Relaxed structures from a DFT study of Pt on Zr's site in HfZrO4 (Cmmm)

They can include metastable forms and reference structures, such as a clean host or a free molecule. Learned potentials proposed many of the starting structures, and made any amorphous part.

A periodic cell (Hf12O48PtZr11, charge -2), relaxed in DD-RSH-CAM with forces of up to 0.19 eV/Å left:
72
Lattice="6.855 -6.8707 0 -6.855 -6.8707 0 0 0 -9.7154" pbc="T T T"
Hf -3.452 -10.254 -9.711
O -1.351 -10.263 -9.708
O -2.118 -6.872 -9.704
Hf -0.057 -6.872 -9.71
O 2.066 -6.875 -9.713
Hf -3.452 -3.492 -9.713
O -1.351 -3.484 -9.709
O -0.028 -12.415 -8.131
Zr -0.01 -10.307 -8.103
O -3.434 -8.958 -8.114
O 3.43 -9.009 -8.112
O 0.023 -8.202 -8.099
Pt -3.436 -6.873 -8.115
Zr 3.423 -6.874 -8.105
O 0.023 -5.542 -8.099
O -3.433 -4.787 -8.115
O 3.43 -4.737 -8.111
Zr -0.011 -3.438 -8.104
O -0.024 -1.327 -8.135
Hf -3.419 -10.252 -6.496
O -1.323 -10.263 -6.456
O 1.34 -10.35 -6.501
Hf -6.8 -6.873 -6.502
O -4.744 -6.874 -6.511
Hf 0.065 -6.873 -6.468
O 2.16 -6.872 -6.482
O 4.793 -6.878 -6.496
Hf -3.418 -3.495 -6.496
O -1.324 -3.482 -6.456
O 1.339 -3.399 -6.501
O -1.801 -6.882 -6.012
O -0.001 -12.414 -4.879
Zr 0.04 -10.294 -4.859
O -3.47 -8.997 -4.864
O 3.424 -8.997 -4.867
Zr -3.402 -6.874 -4.917
Zr 3.457 -6.873 -4.867
O -3.463 -4.751 -4.864
O 3.426 -4.748 -4.865
Zr 0.039 -3.451 -4.859
O -0.001 -1.33 -4.879
O 0.213 -8.223 -4.824
O 0.206 -5.523 -4.824
O -1.348 -10.212 -3.29
O -4.778 -6.876 -3.285
Hf -0.022 -6.873 -3.252
O 4.736 -6.874 -3.275
O -1.347 -3.527 -3.289
O 1.335 -10.378 -3.208
Hf -6.824 -6.872 -3.249
O -2.069 -6.876 -3.235
O 2.112 -6.872 -3.24
Hf -3.431 -3.441 -3.246
O 1.333 -3.369 -3.208
Hf 3.422 -3.43 -3.244
O -0.234 -12.379 -1.704
O -0.223 -1.36 -1.697
Zr -0.053 -10.317 -1.629
O -3.409 -8.991 -1.619
O 3.425 -8.993 -1.614
O 0 -8.197 -1.605
Zr -3.452 -6.869 -1.581
Zr 3.398 -6.872 -1.633
O 0 -5.547 -1.606
O 3.424 -4.75 -1.614
O -3.398 -4.749 -1.625
Zr -0.052 -3.427 -1.629
O -5.089 -6.836 -0.545
O 1.304 -10.339 -0.018
O 4.69 -6.87 -0.006
Hf 6.775 -6.868 -0.039
O 1.303 -3.405 -0.017

A periodic cell (Hf12O48PtZr11, charge -3, atomic moments summing to 0.9 μB), relaxed in DD-RSH-CAM:
72
Lattice="6.855 -6.8707 0 -6.855 -6.8707 0 0 0 -9.7154" pbc="T T T"
O 1.343 -10.303 -9.706
Hf -3.401 -3.506 -9.669
O 1.368 -3.518 -9.704
O -3.15 -9.182 -8.287
O -0.046 -12.406 -8.115
Zr -0.015 -10.305 -8.105
O 3.436 -8.944 -8.107
O 0.007 -8.208 -8.127
Zr 3.388 -6.878 -8.092
O 0.005 -5.55 -8.078
O -3.371 -4.611 -8.081
Zr -0.006 -3.458 -8.094
O 0.005 -1.329 -8.089
O 3.422 -4.797 -8.049
Pt -3.943 -7.583 -7.437
O -1.319 -10.265 -6.455
O 1.319 -10.298 -6.467
Hf -3.415 -10.18 -6.509
Hf -0.057 -6.906 -6.479
O 2.072 -6.934 -6.452
O 4.735 -6.864 -6.465
Hf 6.819 -6.835 -6.473
Hf -3.43 -3.469 -6.505
O -1.3 -3.41 -6.463
O 1.354 -3.425 -6.487
O -2.017 -6.961 -6.264
O -4.959 -6.362 -6.181
Zr 0.005 -10.318 -4.853
Zr 3.408 -6.858 -4.854
O 0.025 -5.538 -4.864
O 3.447 -4.736 -4.874
Zr 0.018 -3.438 -4.862
O 0.012 -1.329 -4.875
O -0.192 -12.411 -4.821
O -3.422 -8.974 -4.786
O 3.428 -8.96 -4.835
O 0.028 -8.214 -4.833
Zr -3.448 -6.821 -4.834
O -3.303 -4.689 -4.833
O 1.374 -10.394 -3.269
Hf -3.398 -10.302 -3.26
O 2.082 -6.856 -3.257
O 1.359 -3.398 -3.259
O -1.305 -10.261 -3.225
Hf -6.841 -6.878 -3.241
Hf -0.046 -6.867 -3.243
O 4.757 -6.943 -3.247
O -4.805 -6.84 -3.227
O -2.086 -6.831 -3.233
Hf -3.384 -3.424 -3.233
O -1.287 -3.427 -3.236
O -0.049 -12.414 -1.652
O 0.049 -5.525 -1.657
O 3.443 -4.811 -1.712
Zr 0.056 -10.312 -1.628
O -3.442 -9.05 -1.594
O 3.426 -8.981 -1.613
O 0.069 -8.206 -1.645
Zr 3.417 -6.922 -1.629
O -3.413 -4.745 -1.604
Zr 0.055 -3.432 -1.621
O -0.039 -1.342 -1.621
Zr -3.432 -6.902 -1.477
O -4.916 -6.873 -0.184
O -1.944 -6.863 -0.215
Hf 0.005 -13.727 -0.012
O -1.291 -10.406 -0.048
Hf -0.038 -6.857 -0.012
O 4.722 -6.857 -0.005
O 2.104 -6.827 -0.009
Hf 3.468 -3.582 -0.045
O -1.284 -3.427 -0.01

A periodic cell (Hf12O48PtZr11, charge -4), relaxed in DD-RSH-CAM:
72
Lattice="6.855 -6.8707 0 -6.855 -6.8707 0 0 0 -9.7154" pbc="T T T"
O 1.318 -10.328 -9.704
O 2.136 -6.857 -9.714
Hf -3.428 -3.512 -9.667
O 1.33 -3.487 -9.704
O -3.301 -9.119 -8.291
O -0.205 -1.351 -8.158
O -0.033 -12.41 -8.119
Zr -0.032 -10.319 -8.092
O 3.435 -8.938 -8.11
O 0.018 -8.213 -8.127
Zr 3.465 -6.863 -8.092
O 0.028 -5.547 -8.119
O 3.431 -4.778 -8.055
O -3.417 -4.596 -8.072
Zr -0.046 -3.452 -8.097
Pt -4.223 -7.642 -7.377
O 1.292 -10.299 -6.455
O -1.36 -10.22 -6.471
Hf -3.474 -10.122 -6.51
Hf 0.037 -6.888 -6.49
O 2.158 -6.878 -6.455
O 4.785 -6.857 -6.459
Hf -3.451 -3.471 -6.492
O 1.316 -3.51 -6.481
Hf 0.03 -0.03 -6.502
O -1.317 -3.429 -6.449
O -1.823 -6.732 -6.15
O -4.97 -6.303 -6.127
Zr -0.039 -10.333 -4.854
Zr -3.377 -6.848 -4.936
O 3.443 -4.728 -4.861
Zr 0.01 -3.48 -4.856
O 0.014 -1.35 -4.876
O -0.21 -12.413 -4.823
O -3.377 -8.984 -4.751
O 3.428 -8.956 -4.837
O 0.06 -8.233 -4.841
Zr 3.468 -6.838 -4.849
O 0.178 -5.548 -4.821
O -3.312 -4.678 -4.826
O 1.353 -10.389 -3.271
Hf -6.792 -6.882 -3.265
Hf -0.025 -6.896 -3.258
O 2.128 -6.891 -3.255
O -4.766 -6.841 -3.255
Hf -3.417 -10.309 -3.246
O -1.319 -10.259 -3.202
O 4.787 -6.958 -3.232
O -2.041 -6.873 -3.236
O -1.304 -3.456 -3.233
Hf -3.408 -3.427 -3.238
O 1.349 -3.369 -3.248
O -0.043 -12.414 -1.68
O 0.099 -5.547 -1.669
O 3.428 -4.808 -1.694
Zr 0.042 -10.323 -1.624
O -3.452 -9.045 -1.591
O 3.426 -8.987 -1.598
O 0.091 -8.226 -1.635
Zr 3.423 -6.924 -1.628
O -3.432 -4.746 -1.613
Zr 0.034 -3.446 -1.62
O -0.038 -1.352 -1.634
Zr -3.423 -6.904 -1.513
O -4.913 -6.869 -0.209
O -1.931 -6.863 -0.244
O -1.318 -10.395 -0.028
Hf -6.841 -6.865 -0.027
Hf -0.024 -6.866 -0.017
O 4.749 -6.796 -0.024
Hf 3.441 -3.558 -0.028
O -1.321 -3.492 -0.022

A periodic cell (Hf12O48PtZr11, charge -2, atomic moments summing to 2 μB), relaxed in DD-RSH-CAM with forces of up to 0.17 eV/Å left:
72
Lattice="6.855 -6.8707 0 -6.855 -6.8707 0 0 0 -9.7154" pbc="T T T"
Hf -3.426 -10.297 -9.7
Hf -3.425 -3.447 -9.7
O -0.016 -12.413 -8.109
Zr 0.002 -10.307 -8.095
O -3.423 -9.095 -8.102
O 3.428 -8.96 -8.102
O 0.017 -8.201 -8.108
Pt -3.426 -6.872 -8.121
Zr 3.429 -6.872 -8.095
O 0.017 -5.542 -8.108
O 3.428 -4.784 -8.103
O -3.422 -4.65 -8.102
Zr 0.002 -3.436 -8.096
O -0.015 -1.33 -8.109
Hf -3.425 -10.294 -6.49
O -1.324 -10.313 -6.463
O 1.328 -10.304 -6.463
Hf -6.848 -6.872 -6.476
Hf -0.005 -6.872 -6.476
O 2.113 -6.872 -6.461
O 4.745 -6.872 -6.461
Hf -3.425 -3.451 -6.49
O -1.323 -3.432 -6.463
O 1.328 -3.442 -6.463
O -4.876 -6.871 -6.349
O -1.976 -6.871 -6.346
Zr 0.002 -10.308 -4.851
O -3.426 -8.998 -4.864
Zr -3.426 -6.872 -4.926
O -3.426 -4.746 -4.864
Zr 0.002 -3.437 -4.851
O -0.032 -12.408 -4.849
O 3.428 -8.979 -4.843
O 0.034 -8.207 -4.849
Zr 3.429 -6.872 -4.847
O 0.035 -5.537 -4.849
O 3.429 -4.765 -4.843
O -0.031 -1.336 -4.849
O -4.771 -6.873 -3.261
O -2.081 -6.873 -3.261
Hf -3.426 -10.303 -3.242
O -1.334 -10.273 -3.243
O 1.338 -10.346 -3.243
Hf -6.824 -6.872 -3.247
Hf -0.029 -6.872 -3.248
O 2.093 -6.873 -3.243
O 4.765 -6.873 -3.244
O -1.334 -3.472 -3.243
Hf -3.425 -3.44 -3.242
O 1.338 -3.4 -3.242
O -0.035 -12.408 -1.635
Zr 0.002 -10.308 -1.617
O -3.426 -9.002 -1.608
O 3.428 -8.978 -1.63
O 0.036 -8.206 -1.635
Zr -3.427 -6.872 -1.583
Zr 3.429 -6.872 -1.623
O 0.037 -5.537 -1.635
O 3.428 -4.765 -1.63
O -3.426 -4.742 -1.608
Zr 0.002 -3.436 -1.617
O -0.034 -1.336 -1.635
O -4.88 -6.871 -0.179
O -1.972 -6.871 -0.179
O -1.321 -10.313 -0.002
O 1.325 -10.303 -0.001
Hf -6.85 -6.872 -0.009
Hf -0.003 -6.871 -0.009
O 2.115 -6.872 -0.006
O 4.742 -6.873 -0.006
O -1.321 -3.431 -0.002
O 1.325 -3.442 -0.002

A periodic cell (Hf12O48PtZr11, charge -2, atomic moments summing to 1.9 μB), relaxed in HSE06 with forces of up to 0.23 eV/Å left:
72
Lattice="6.855 -6.8707 0 -6.855 -6.8707 0 0 0 -9.7154" pbc="T T T"
Hf -3.426 -10.283 -9.704
Hf -3.426 -3.461 -9.704
O -0.024 -12.417 -8.099
Zr 0.001 -10.307 -8.099
O -3.426 -9.062 -8.1
O 3.429 -8.972 -8.1
O 0.027 -8.198 -8.098
Pt -3.426 -6.872 -8.1
Zr 3.429 -6.872 -8.099
O 0.027 -5.546 -8.098
O 3.429 -4.773 -8.1
O -3.426 -4.682 -8.1
Zr 0.002 -3.436 -8.1
O -0.024 -1.327 -8.099
Hf -3.426 -10.282 -6.495
O -1.332 -10.308 -6.478
O 1.335 -10.308 -6.478
Hf -6.845 -6.872 -6.475
Hf -0.007 -6.872 -6.474
O 2.102 -6.872 -6.478
O 4.756 -6.872 -6.477
Hf -3.426 -3.462 -6.495
O -1.331 -3.436 -6.478
O 1.334 -3.436 -6.478
O -4.86 -6.872 -6.336
O -1.992 -6.872 -6.336
Zr 0.001 -10.307 -4.857
O -3.426 -9.001 -4.859
O 3.429 -8.982 -4.853
Zr -3.426 -6.872 -4.906
Zr 3.429 -6.872 -4.856
O 3.43 -4.763 -4.853
O -3.426 -4.743 -4.859
Zr 0.002 -3.436 -4.856
O -0.053 -12.409 -4.848
O 0.056 -8.207 -4.848
O 0.056 -5.537 -4.848
O -0.053 -1.335 -4.848
O -1.34 -10.28 -3.242
O 1.343 -10.335 -3.243
Hf 3.429 -10.301 -3.244
Hf -6.837 -6.872 -3.241
O -4.783 -6.872 -3.241
O -2.069 -6.872 -3.24
Hf -0.015 -6.872 -3.243
O 2.09 -6.872 -3.242
O 4.768 -6.872 -3.242
O -1.34 -3.464 -3.242
O 1.343 -3.409 -3.242
Hf 3.429 -3.442 -3.244
O -0.055 -12.409 -1.635
Zr 0.002 -10.307 -1.629
O -3.426 -9.002 -1.626
O 3.428 -8.983 -1.632
O 0.059 -8.205 -1.635
Zr -3.426 -6.872 -1.573
Zr 3.429 -6.872 -1.629
O 0.059 -5.539 -1.635
O 3.429 -4.761 -1.632
O -3.426 -4.742 -1.626
Zr 0.002 -3.437 -1.629
O -0.055 -1.335 -1.635
O -4.863 -6.872 -0.149
O -1.989 -6.872 -0.149
O -1.331 -10.306 -0.008
O 1.334 -10.308 -0.007
Hf -6.848 -6.872 -0.005
Hf -0.004 -6.872 -0.004
O 2.103 -6.872 -0.008
O 4.755 -6.872 -0.008
O -1.331 -3.438 -0.008
O 1.334 -3.436 -0.007

A periodic cell (Hf12O48PtZr11, charge -3, atomic moments summing to 0.9 μB), relaxed in r2SCAN with forces of up to 0.24 eV/Å left:
72
Lattice="6.855 -6.8707 0 -6.855 -6.8707 0 0 0 -9.7154" pbc="T T T"
Hf -0.006 -13.709 -9.712
O 1.325 -10.3 -9.714
Hf -3.435 -10.147 -9.672
Hf -0.046 -6.894 -9.708
Hf -3.443 -3.523 -9.692
O 1.348 -3.437 -9.696
Pt -3.989 -7.544 -8.777
O -0.06 -12.405 -8.081
Zr -0.021 -10.304 -8.084
O 3.443 -8.971 -8.11
O 0.009 -8.201 -8.077
Zr 3.419 -6.883 -8.097
O 0.007 -5.547 -8.108
O 3.427 -4.776 -8.131
O -3.385 -4.683 -8.107
Zr -0.023 -3.451 -8.095
O -0.023 -1.327 -8.11
O -3.165 -9.107 -7.886
O 1.358 -10.312 -6.496
Hf -6.845 -6.861 -6.465
Hf -0.028 -6.86 -6.47
O 2.098 -6.853 -6.479
O 4.753 -6.869 -6.469
Hf -3.408 -3.532 -6.528
O -1.315 -3.444 -6.455
O 1.367 -3.443 -6.5
O -1.298 -10.396 -6.415
O -4.882 -6.921 -6.379
Hf 3.467 -3.56 -6.432
O -1.953 -6.844 -6.272
Zr -3.441 -6.915 -4.999
O 3.425 -8.996 -4.871
Zr 3.413 -6.934 -4.852
O -3.442 -4.757 -4.851
Zr 0.053 -3.431 -4.855
O -0.023 -12.417 -4.833
Zr 0.065 -10.307 -4.847
O -3.435 -9.052 -4.849
O 0.092 -8.21 -4.839
O 0.085 -5.525 -4.831
O 3.44 -4.824 -4.794
O -0.056 -1.337 -4.848
O -1.319 -10.279 -3.262
O -4.81 -6.87 -3.261
O -2.063 -6.864 -3.257
O -1.307 -3.411 -3.251
O 1.37 -10.349 -3.2
Hf -6.844 -6.874 -3.232
Hf -0.035 -6.868 -3.239
O 2.078 -6.865 -3.222
O 4.762 -6.919 -3.235
Hf 3.454 -3.47 -3.212
Hf -3.395 -3.42 -3.245
O 1.362 -3.433 -3.219
O -0.181 -12.393 -1.671
O -3.397 -8.985 -1.71
Zr -3.444 -6.848 -1.651
O -3.28 -4.719 -1.678
Zr -0.014 -10.311 -1.615
O 3.423 -8.971 -1.627
O 0.036 -8.204 -1.64
Zr 3.414 -6.861 -1.61
O 0.025 -5.54 -1.613
O 3.438 -4.736 -1.565
Zr 0.003 -3.442 -1.612
O 0.041 -1.323 -1.589
O -4.95 -6.268 -0.313
O -2.028 -6.922 -0.15
O -1.345 -10.256 0
O 2.072 -6.892 -0.001
O 4.771 -6.861 -0.005
O -1.332 -3.423 -0.008
